Computed values

| crystal | space group | system | expt. | functional | remark | result |
|---|---|---|---|---|---|---|
| SiO2 | P6222 | - | SiO2 (P42/mnm): optical gap = 8.75 eV (single crystal, 290 K, optical absorption threshold) | HSEsol | - | computed minimum vertical band gap 7.369 eV |
| MoSeTe | - | sheet | - | PBEsol | - | hole eff. mass (directional harmonic avg.) 0.712 m₀ |
| Mo3WTe8 | Imm2 | +1% (010) biaxial strain | - | rev-vdW-DF2 | - | hole eff. mass (directional harmonic avg.) 1.379 m₀; E_strained − E_unstrained 2.233 meV atom⁻¹; average in-plane stress (tensile positive) 1.459 GPa |
| Rb2CaH2Cl2 | P4/mmm | keeping the K2CaH2Cl2 lattice | - | PBE+D3(BJ) | without LO-TO splitting | top zone-centre optical mode 1200 1/cm |
| HfW2TiO8 | Pm | - | - | PET-OMat-S (machine-learned potential) | doubtful: it relaxed to a cell whose proportions differ from the given one's by over 8% | lowest zone-center optical phonon frequency (negative if imaginary) -246.3 1/cm |
| MgZn5O6 | P3m1 | +2% biaxial strain in the (0001) plane | - | PBEsol | - | average volume per atom 12.1 Å^3/atom |
| tetragonal rutile SnO2 | - | +2% (110) biaxial strain | unstrained SnO2 (P42/mnm): highest zone-centre phonon = 781 cm⁻¹ (Raman) | SevenNet-0 (machine-learned potential) | without LO-TO splitting | top zone-centre optical mode 667 1/cm |
| MgSn2O5 | Cmcm | - | - | MACE-MPA-0 (machine-learned potential) | - | average volume per atom 13.4 Å^3/atom |
| AuAlTi2O6 | Pmm2 | at a pressure of 15 GPa | - | PBEsol | - | hole eff. mass (directional harmonic avg.) 1.647 m₀ |
| IrMoO5 | Amm2 | - | - | r2SCAN | - | longest O–X distance (X = first-shell neighbor) 2.059 Å |
| ScY3O6 | P-3m1 | - | - | HSEsol | - | computed minimum vertical band gap 4.828 eV |
| ZrN | P63/mmc | -1% uniaxial strain along [0001] | - | rev-vdW-DF2 | doubtful | average vF 4.690 10⁵ m/s |
| LiNbO3 | P4/mbm | - | LiNbO3 (ferroelectric, R3c): optical gap = 3.78 eV (direct, optical absorption) | PBE | - | computed band gap 1.76 eV |
| C15 ScAl2 | Fd-3m | at a pressure of 2.5 GPa | - | r2SCAN | - | density of states within about 0.2 eV of the Fermi energy 0.555 states/eV per atom |
| LiAg2Al | P4/mmm | under biaxial strain of +1.5% in the (001) plane, other dimensions fixed | - | MACE-MPA-0 (machine-learned potential) | without LO-TO splitting | top zone-centre optical mode 314 1/cm |
| Sb2STe2 | R3m | +1% biaxial strain in the (0001) plane, other dimensions held | - | PBE+D3(BJ) | - | mean nearest-neighbour distance 2.912 Å; shortest bond length from Sb to its first coordination sphere 2.742 Å; longest Sb–X distance (X = first-shell neighbor) 3.197 Å |
| hydrophilite (CaCl2) | - | under biaxial strain of +2.4% in the (010) plane, other dimensions fixed | unstrained CaCl2 (Pnnm): band gap = 10.5 eV (single crystal, XPS and quantum yield) | HSE06@PBE | - | computed minimum vertical band gap 6.668 eV |
| Y2TaAsO8 | Cm | keeping the Y2TaPO8 lattice | - | PBE | - | mean nearest-neighbour distance 1.927 Å; As-site bond length averaged over the 6 nearest neighbours 1.845 Å |
| NbPt2Se4Te2 | C2/m | - | - | LDA | - | E_form -0.30 eV/atom |
| C40 WSi2 | - | - | WSi2 (C11 tetragonal, I4/mmm): formation enthalpy = -22 kcal/mol | PBE | - | E_form -0.27 eV/atom |
| ferroelectric NaNO2 | - | - | - | PBEsol | - | electron band mass 2.84 m₀ |
| WS2 | - | sheet, under an in-plane biaxial strain of +1% | - | r2SCAN | - | IP 5.83 eV |
| MgNi3O4 | R-3m | at a pressure of 6 GPa | - | PBEsol | - | average volume per atom 8.6 Å^3/atom |
| MnCoPt3Fe3 | P-4m2 | - | - | r2SCAN | - | net spin moment 1.97 μB per atom |